A (100) film of Ta4Ga2C (about 7 Å thick (on the ordered crystal's own axes)) was studied in r2SCAN meta-GGA, where its DOS near EF (about ±0.2 eV) equals 0.570 states/eV per atom.
Within r2SCAN meta-GGA, a neutral vacant Te site in monoclinic Bi3La6SbTe2 (C2/m, #12) (36-atom supercell) is found to have a DOS near EF (about ±0.4 eV) of 0.449 states/eV per atom.
Within LDA (VWN), In substituting for Y in AlB2-type YB2 (P6/mmm) (1 in 8) is found to have a DOS near EF (about ±0.4 eV) of 0.318 states/eV per atom.
Within rMGGAC, neutral interstitial Pd in tetragonal Pd4SrSi2 (P42/mnm, #136) (28-atom supercell) is found to have a DOS near EF (about ±0.4 eV) of 0.378 states/eV per atom.
WMoRu6 (P-3m1) was studied in PET-OMAD-S (machine-learned potential) (remark: without LO-TO splitting), where its top zone-centre optical mode equals 265 cm-1.
orthorhombic YSi2 (Fddd, #70) was studied in SG4, where its DOS near EF (about ±0.4 eV) equals 0.414 states/eV per atom.
the tetragonal InTa3 (110) surface (P4/mmm, #123) (thickness t = 12.1 Å) was studied in r2SCAN meta-GGA, where its surface formation energy equals 2.07 J m-2.
Within r2SCAN meta-GGA, cubic ordered BaMg0.75Cd0.25 (Im-3m, #229) is found to have a theoretical energy gap of 0.00 eV.
the orthorhombic In3CuAu2Y2Ca (110) surface (Amm2, #38) (thickness t = 7.1 Å) was studied in SOGGA, where its WF equals 3.29 eV.
A Ga atom occupying a Ge lattice site in hexagonal Co6SiGe2 (P-62m, #189) (1 in every 6 substituted) was studied in PBEsol+DMFT, where its maximum PM-phase persistent d-shell moment equals 0.552 μB and its instantaneous d-shell moment (maximum over sites) equals 1.487 μB.
A neutral vacant K site in elpasolite CrNaK2F6 (30-atom supercell) was studied in DFT (PBEsol) (remark: doubtful), where its theoretical largest spacing between adjacent energy levels near the Fermi level equals 2.687 eV.
Within SG4, W substituting for Ta in L12 TaCo3 (Pm-3m) (1 in 8) is found to have a DOS near EF (about ±0.4 eV) of 1.026 states/eV per atom.
the orthorhombic PdV (110) surface (Pnma, #62) (thickness t = 5.9 Å) was studied in DFT (PBEsol), where its mean nearest-neighbour distance equals 2.521 Å, its z_max − z_min of the slab's atomic positions equals 4.296 Å and its shortest nearest-neighbor distance equals 2.265 Å.
The (11-20) surface of ScZrCu4Ga2 (P-6m2) (6.2 Å film) was studied in BEEF-vdW, where its WF equals 4.57 eV.
tetragonal InAu2Zr3 (P4/mmm, #123) was studied in DFT (PBEsol), where its minimum optical phonon frequency ω_min at the Γ point (imaginary modes negative) equals 61.53 cm-1.
the orthorhombic AuTiHfN (001) surface (Cmcm, #63) (thickness t = 8.6 Å) was studied in r2SCAN meta-GGA, where its mean nearest-neighbour distance equals 2.280 Å, its z_max − z_min of the slab's atomic positions equals 6.706 Å and its shortest nearest-neighbor distance equals 2.060 Å.
Within WC, monoclinic Mg2Ge3O8 (C2/m, #12) is found to have a mean atomic volume of 10.6 Å3/atom.
Within DFT-LDA, a slab cut parallel to the (010) plane of Ni2ZrMg (thickness: approx. 10 Å, indexing: ordered cell) is found to have a WF of 3.93 eV.
The (110) surface of InAlP2 (I-42d) (4.0 Å film) was studied in N12, where its ionization energy equals 5.57 eV.
Within DFT-LDA, cubic ZnO2 (Pa-3, #205) is found to have a theoretical largest spacing between adjacent energy levels near the Fermi level of 2.279 eV and a theoretical electronic gap between occupied and empty levels of 2.279 eV. As measured, ZnO2 (Pa-3) has a band gap of 4.5 eV (nanostructure, optical measurement).
K4AuCuP2 (C2/m) was studied in r2SCAN meta-GGA, where its average distance between P and its 2 nearest neighbours equals 2.319 Å.
Within DFT-LDA, an As atom occupying a S lattice site (site 4 of 4) in orthorhombic WNbTa2S8 (Pmm2, #25) (1 in every 32 substituted) is found to have a DOS near EF (about ±0.4 eV) of 0.572 states/eV per atom.
the tetragonal CuZr4As (101) surface (P4/mcc, #124) (thickness t = 6.2 Å) was studied in r2SCAN meta-GGA, where its mean nearest-neighbour distance equals 2.710 Å, its z_max − z_min of the slab's atomic positions equals 4.832 Å and its shortest nearest-neighbor distance equals 2.623 Å.
Within rVV10, rhombohedral Mn2SSe2 (R-3m, #166) is found to have a net magnetization of 1.51 Bohr magnetons per atom.